First-principles data

NaScGe2O6 (C2/c) | DFT-PBE | average volume per atom 13.0 Å^3/atom [experiment: volume 12.38 Å³/atom (293 K, diffraction)]
ThTeCl2 (C2/m) | r2SCAN+rVV10 | average volume per atom 30.8 Å^3/atom
LaP5 (P2_1/m) | DFT-r2SCAN | average volume per atom 22.1 Å^3/atom
Ti3O (R-3m) | DFT-r2SCAN | average volume per atom 13.4 Å^3/atom [experiment: Ti3O (P-31c): volume 13.72 Å³/atom (diffraction)]
Ta2KCsSe6 (Cm) | r2SCAN+rVV10 | average volume per atom 28.9 Å^3/atom
Ba7Co2O10 (Cmce) | DFT-r2SCAN | average volume per atom 18.1 Å^3/atom
Ni9Fe3Mn2P7 (P-6) | DFT-r2SCAN | average volume per atom 11.3 Å^3/atom
Ni3Sn2 (Pnma) | DFT-PBE | average volume per atom 15.4 Å^3/atom
Be2AsO2 (P3) | r2SCAN+rVV10 | average volume per atom 13.8 Å^3/atom
VScO4 (P2/c) | DFT-r2SCAN | average volume per atom 10.2 Å^3/atom [experiment: VScO4 (I41/amd): volume 11.72 Å³/atom (diffraction)]
ThCuRbS3 (Pnma) | DFT-r2SCAN | average volume per atom 23.5 Å^3/atom
CdRhSm2 (Fm-3m) | DFT-PBE | average volume per atom 24.3 Å^3/atom
SrB3PO8 (P2_12_12_1) | DFT-r2SCAN | average volume per atom 10.0 Å^3/atom
Ni9Mn8Li10Ge9 (I-4m2) | DFT-r2SCAN | average volume per atom 12.5 Å^3/atom
Zr6GeSb2 (P-62m) | DFT-PBE | average volume per atom 22.0 Å^3/atom
AuKRbAs (Pmmn) | r2SCAN+rVV10 | average volume per atom 30.3 Å^3/atom